* Cs2P2Si (space group Ibam): HSEsol volume 32.1 Å³/atom; vs lab value: volume = 32.66 Å³/atom (diffraction)
* Cl9Cs3Lu2 (space group R3m): DFT (PBE) volume 35.2 Å³/atom
* Cu3Mn5O12 (space group Im-3): r2SCAN+U volume 9.2 Å³/atom
* Cl3Ga (space group P21/c), nonmagnetic calculation: r2SCAN+rVV10 volume 26.8 Å³/atom; vs lab value: Cl3Ga (C2/m): volume = 29.31 Å³/atom (diffraction)
* NbS2V (space group P21/m), nonmagnetic calculation: r2SCAN meta-GGA volume 14.8 Å³/atom
* Cu3NaPt2 (space group P6/mmm): r2SCAN meta-GGA volume 15.4 Å³/atom
* S4TaTl3 (space group I-43m): HSE06 hybrid DFT volume 29.7 Å³/atom; vs lab value: volume = 28.20 Å³/atom (diffraction)
* Zr3RhO (space group Cmcm): r2SCAN meta-GGA volume 16.8 Å³/atom
* CdO7S2 (space group P21/c): r2SCAN meta-GGA volume 15.2 Å³/atom
* BaPdP2 (space group Cmcm): r2SCAN meta-GGA volume 23.0 Å³/atom
* CrF6KMn (space group F-43m): DFT (PBE) volume 14.8 Å³/atom
* LiAlSiO4 (space group I-4): r2SCAN meta-GGA volume 11.4 Å³/atom; vs lab value: LiAlSiO4 (Pna21): volume = 11.54 Å³/atom (diffraction)
* EuHfO3 (space group R-3c): r2SCAN meta-GGA volume 13.6 Å³/atom
* B7CaKSi (space group Pmc21): r2SCAN meta-GGA volume 12.1 Å³/atom
* Cd2MnO6W (space group R3): r2SCAN+U volume 12.5 Å³/atom
* CeKO4Ti (space group P4/nmm): r2SCAN+U volume 14.1 Å³/atom
* Be3Si3Ti3Zr (space group Amm2): r2SCAN meta-GGA volume 13.7 Å³/atom
* NaCl-type PTh: r2SCAN meta-GGA volume 25.3 Å³/atom; vs lab value: volume = 24.62 Å³/atom (diffraction)
* beta-AlLi: r2SCAN meta-GGA volume 15.9 Å³/atom
* AgScSn2 (space group P4/mmm): r2SCAN meta-GGA volume 21.6 Å³/atom
* PaUTe8 (space group P4/mcc): r2SCAN meta-GGA volume 36.8 Å³/atom
* SeZr (space group P63/mmc): r2SCAN meta-GGA volume 20.0 Å³/atom
* CaFe3O12Ti4 (space group Im-3): DFT (PBE) volume 10.6 Å³/atom
* Ra5SnSbI3 (space group Cm): r2SCAN+rVV10 volume 49.2 Å³/atom
* BiNaS2 (space group C2/c): DFT (PBE) volume 24.6 Å³/atom
* GdAu (space group Pnma): r2SCAN meta-GGA volume 24.5 Å³/atom; vs lab value: GdAu (Pm-3m): volume = 23.35 Å³/atom (diffraction)
* AuF6Ni2 (space group C2/m): r2SCAN+U volume 12.9 Å³/atom
* HgI6Pt2 (space group I4/mcm): r2SCAN+rVV10 volume 40.6 Å³/atom
* NaBiSe2 (space group Fd-3m): DFT (PBE) volume 27.5 Å³/atom
* N6OSn3Zn4 (space group I-4m2): r2SCAN meta-GGA volume 13.2 Å³/atom
* antiperovskite Lu3InN (space group Pm-3m): DFT (PBEsol) volume 19.7 Å³/atom; vs lab value: volume = 20.39 Å³/atom (diffraction)
* UNi2 (space group Fd-3m): r2SCAN meta-GGA volume 14.4 Å³/atom; vs lab value: UNi2 (P63/mmc): volume = 14.69 Å³/atom (diffraction)